Simulation summary

We ran r2SCAN+rVV10 on TlCrSe2 (No. 164) (remark: the magnetic order is undecided) and found that its maximum local moment m_max is 2.96 μ_B, its magnetisation μ0M is 0.00 T, its Fermi-level spin polarization magnitude is 0.0 % and its energetic preference for ferromagnetism over the lowest-lying alternative ordering is -1.4 meV per magnetic atom.

When antiperovskite Fe3SnN (No. 221) is calculated with DFT (r2SCAN), the maximum local moment m_max is 2.14 μ_B, the magnetisation μ0M is 1.27 T, the Fermi-level spin polarization magnitude is 36 % and the energetic preference for ferromagnetism over the lowest-lying alternative ordering is 11.3 meV per magnetic atom.

When Ta2Co2NiGe (No. 63) is calculated with DFT (r2SCAN), the maximum local moment m_max is 0.84 μ_B, the magnetisation μ0M is 0.00 T, the Fermi-level spin polarization magnitude is 0.0 % and the energetic preference for ferromagnetism over the lowest-lying alternative ordering is -4.9 meV per magnetic atom.

We ran DFT (r2SCAN) on Co2CrO6 (No. 12) and found that its maximum local moment m_max is 1.67 μ_B, its magnetisation μ0M is 0.00 T, its Fermi-level spin polarization magnitude is 100 % and its energetic preference for ferromagnetism over the lowest-lying alternative ordering is 33 meV per magnetic atom.

We ran r2SCAN+U on Mn2FeMoO6 (P1) and found that its maximum local moment m_max is 4.12 μ_B, its magnetisation μ0M is 0.00 T and its energetic preference for ferromagnetism over the lowest-lying alternative ordering is -27 meV per magnetic atom. Experimentally, Mn2FeMoO6 (R3) has an ordered moment of 3.8 μB (for Mn, 10 K, powder neutron diffraction).

When Al3CrO4(OH)4 (No. 160) is calculated with r2SCAN+U+rVV10, the maximum local moment m_max is 2.41 μ_B, the magnetisation μ0M is 0.00 T and the energetic preference for ferromagnetism over the lowest-lying alternative ordering is -2 meV per magnetic atom.

We ran r2SCAN+U on Cs2Ni(NO3)4 (P-1) (remark: the magnetic order is undecided) and found that its maximum local moment m_max is 1.68 μ_B, its magnetisation μ0M is 0.08 T and its energetic preference for ferromagnetism over the lowest-lying alternative ordering is 0.0 meV per magnetic atom.

When Sr2TaReO6 (No. 225) is calculated with DFT (r2SCAN), the maximum local moment m_max is 1.04 μ_B, the magnetisation μ0M is 0.18 T, the Fermi-level spin polarization magnitude is 100 % and the energetic preference for ferromagnetism over the lowest-lying alternative ordering is 118 meV per magnetic atom.